Calculated properties

trigonal Se (P3121), -0.75% biaxial strain in the (10-10) plane / vdW-DF2 / volume per atom: 31 Å³/atom; vs observed: unstrained Se (P3221): volume = 27.10 Å³/atom (diffraction)
Zn2Hg2SSe3 (P3m1, No. 156) / HISS+SOC / volume per atom: 25 Å³/atom
Hf2RuN3 (Immm) / DFT (r2SCAN) / volume per atom: 11 Å³/atom
ε-Ag3Sn (Pmmn), -1.5% uniaxial strain along [010] / TM / volume per atom: 18 Å³/atom; vs observed: unstrained Ag3Sn (Pmmn): volume = 18.49 Å³/atom (diffraction)
HgBe3S3Se (R3m, No. 160), +2% uniaxial strain along [11-20] / PET-MAD-S 1.6+D3(BJ) (machine-learned potential) / volume per atom: 17 Å³/atom
Si2CGe (P-4m2, No. 115) / GFN1-xTB (tight binding) / volume per atom: 16 Å³/atom
In2Ga2BNP4 (Cm, No. 8) / hybrid DFT (HSE06) / volume per atom: 18 Å³/atom
LaPtAs (I41md, No. 109) / DFT (r2SCAN) / volume per atom: 23 Å³/atom
NbTa3Si2 (Fmm2) / r2SCAN+SOC / volume per atom: 16 Å³/atom
Ge5Si2C (P3m1, No. 156), -1.5% uniaxial strain along [11-20] / DFT (r2SCAN) / volume per atom: 19 Å³/atom
Ba4SbBiO (I4mm) / PET-OMAD-S (machine-learned potential) / volume per atom: 36 Å³/atom
La2PtSi3 (C2, No. 5) / MACE-MPA-0 (machine-learned potential) / volume per atom: 22 Å³/atom
Cs2TeBr4I2 (I4/mmm, No. 139) / r2SCAN+rVV10 / volume per atom: 39 Å³/atom
Ga5N3Sb2 (R3m, No. 160) / PET-OMat-S (machine-learned potential) / volume per atom: 18 Å³/atom
Sr3Ag2Mg2P4 (P-3m1) / DFT (r2SCAN) / volume per atom: 23 Å³/atom
gallium mononitride (GaN) (R3m, No. 160) / MACE-MPA-0 (machine-learned potential) / volume per atom: 12 Å³/atom; vs observed: GaN (P63mc): volume = 11.52 Å³/atom (diffraction)